wurtz-stannite CdLi<sub>2</sub>S<sub>4</sub>Sn
functional: r2SCAN
net magnetization: 0.00 μ_B/atom

(001) Pt<sub>5</sub>SiTl surface (P4/mmm)
functional: learned potential, on a structure that it relaxed and DFT didn't
MLIP adsorption energy of O (MLIP-relaxed structure, no DFT relaxation): 2.09 eV

B<sub>2</sub>Be<sub>2</sub>Y (I4/mmm)
functional: r2SCAN
net magnetization: 0.00 μ_B/atom

K<sub>2</sub>PtTe<sub>2</sub> (Immm)
functional: r2SCAN
bulk modulus B<sub>0</sub>: 26 GPa

Cl<sub>7</sub>FeNi<sub>2</sub> (P-1)
functional: r2SCAN+rVV10
net magnetization: 0.10 μ_B/atom

BaCuSe<sub>3</sub>Y (Cmcm), gap: HSE06, wavelength: 589, thickness: 500
functional: r2SCAN with independent particles and HSE06's gap
high-frequency dielectric constant ε<sub>∞</sub> in the independent-particle approximation: 6.41

Ba<sub>3</sub>H<sub>2</sub>O<sub>8</sub>Sn<sub>2</sub> (P1)
functional: r2SCAN+rVV10
bulk modulus B<sub>0</sub>: 94 GPa

KTaSe3 (C2/m), no spin
functional: r2SCAN+rVV10
average volume per atom: 26.3 Å³ per atom

BeO<sub>4</sub>S (C222<sub>1</sub>)
functional: PBE
formation energy: -1.80 eV per atom
measured: BeO4S (α, I-4): formation enthalpy -288.05 kcal/mol (298 K)

Ni<sub>2</sub>ScZn<sub>3</sub> (P6/mmm)
functional: r2SCAN
net magnetization: 0.00 μ_B/atom

Ni(OH)2 (P-3m1)
functional: r2SCAN+rVV10
mass per unit volume: 4.11 g cm⁻³
atomisation energy per atom: 4.18 eV per atom
measured: density 3.95 g/cm³ (theophrastite, calculated from X-ray cell)

HgNa<sub>2</sub>O<sub>2</sub> (I4/mmm)
functional: PBE
average volume per atom: 16.2 Å³ per atom
measured: volume 15.49 Å³/atom (diffraction)